First-principles data

Calculations on the Pd/Rh/Au(111) surface strained by −1% with VASP (RPBE) yield an ε_d of -1.71 eV, a lowest swap energy with the first subsurface layer of -0.08 eV, a height of OH above the scaling line of -0.14 eV and an overpotential for O₂ reduction of 1.11 V.
Calculations on Zn2SnF6 in P-31m, no. 162 with r2SCAN+U, scaled to measurement yield a r²SCAN+U emission energy E_em of Mn²⁺ of 1.92 eV.
Calculations on CmS in Fm-3m, no. 225 with DFT-r2SCAN yield a volume of 22 Å3/atom.
Calculations on RbLu4In5 in P4/mmm with DFT-PBE yield a computed band-gap energy of 0.0 eV.
Calculations on K3Cu3Nb2Se8 in C2/c, no. 15 with r2SCAN+rVV10 yield a volume of 27 Å3/atom.
Calculations on antiperovskite Ni3CdN with r2SCAN+rVV10 yield a volume of 11 Å3/atom. When it is measured, the volume is 11.40 Å³/atom (diffraction).
Calculations on the (110) surface of ZrIr in Pm-3m, no. 221 with DFT-r2SCAN yield an E_surf of 1.4 J/m^2.
With r2SCAN+rVV10, we obtain for zincite (zinc(II) oxide) a formation energy per atom of -1.7 eV/atom. Measurements on it find a formation enthalpy of -83.17 kcal/mol, or -1.803 eV/atom (wurtzite).
Calculations on RhPdIn2 in Fm-3m, no. 225 with DFT-r2SCAN yield a formation energy per atom of -0.5 eV/atom.
Calculations on L21 ScAu2Al with r2SCAN+rVV10 yield a magnetization M of 0.0 μB per atom.
Calculations on GaP–GaAs mixed crystal with 37% GaAs and Be impurities at a density of 10^19.15 cm⁻³ (growth conditions: 850 °C, anion share 0.4) with our DFT code (r2SCAN) yield a common logarithm of the number of holes per cubic centimeter of 19.15, a thermal ionisation energy of the acceptor of 0.0322 eV and a supersaturation of the dopant of -0.506 eV.
Calculations on YGa2 in P6/mmm with DFT-PBE yield a volume of 21 Å3/atom. Experimentally, it has a volume of 21.05 Å³/atom (diffraction).
With DFT-r2SCAN, we obtain for SrCdGeS4 in I-4 a mass density of 3.85 g/cm3 and an atomisation energy per atom of 3.79 eV/atom. Measurements on SrCdGeS4 (orthorhombic, Ama2) find a density of 3.908 g/cm³ (X-ray density).
With DFT-HSE06, we obtain for Ag2WTe4 in I-42m, no. 121 a computed smallest direct band-gap energy E_g,dir of 1.22 eV.
Calculations on CaZrO3 (calcium zirconium oxide) in R-3, no. 148 with r2SCAN+rVV10 yield a mass density of 4.40 g/cm3, a ΔE vs. competing phases of 25 meV per atom and an atomisation energy per atom of 6.97 eV/atom. In the lab, CaZrO3 (perovskite type, Pnma) shows a density of 4.621 g/cm³ (X-ray cell volume).
With DFT-PBEsol, we obtain for Al2In2PAs3 on −2%-strained Al3InAs2Sb2 (anion first) a magnitude of the barrier-layer strain ε_b of 1.09 %.